Calculations on a Zn substitutional on Na (Zn(Na)) in YNaP₂O₇ in P2₁, monoclinic (1 in 4) with r2SCAN (remark: doubtful: it includes the strain energy of another functional's geometry) yield an energy of substitution of 4.11 eV.

With PBEsol, we obtain for V₂ZnO₄ in I4₁/amd, tetragonal (remark: not the ground state) a density of states within about 0.4 eV of the Fermi energy of 0.655 states/eV per atom, a spin polarization near E_F of 70.75 % and a maximum local spin moment of 1.499 Bohr magnetons. In experiments on V2ZnO4 (I41/amd), the ordered moment is 0.65 μB (for V, 1.8 K, neutron powder diffraction).

Calculations on InLaCa₂S₄ in P2/m, monoclinic with r2SCAN yield a Hill shear modulus of 25.91 GPa, a Young's modulus (Voigt–Reuss–Hill average) of 66.75 GPa, a Poisson's ratio ν_H in the Hill approximation of 0.288, a polycrystalline longitudinal elastic wave velocity v_l of 4.823 km/s, a v_t (polycrystal) of 2.632 km/s and a Debye temperature (elastic) of 296.4 K.

Calculations on the neutral P vacancy (V(P)) (next to 1 P and 4 Re) in Re₃P₄ in P-1, triclinic (35-atom cell) with TM yield a density of states within about 0.4 eV of the Fermi energy of 0.429 states/eV per atom.

Calculations on the (010) facet of Bi₂O₃ in Pbcn, orthorhombic (5.2 Å film) with HISS (remark: doubtful: it includes the strain energy of another functional's geometry) yield a surface formation energy of 0.20 J m-2.

Calculations on K substituting for Rb in Rb2PdCl4F2 in C2/m (1 in 8) with r2SCAN yield a calculated largest energy gap near the Fermi level of 1.523 eV and a calculated energy gap between occupied and unoccupied states of 1.523 eV.

Calculations on Hf₆GeAs₂ in P31m, trigonal with r2SCAN yield an a-axis length of 7.226 angstrom and a lattice parameter c of 3.812 angstrom.

Calculations on the (110) surface of ZrTi4Mn in C2/m (7.8 Å film) with HSE06 (remark: doubtful: it includes the strain energy of another functional's geometry) yield a surface formation energy of 1.94 J m-2.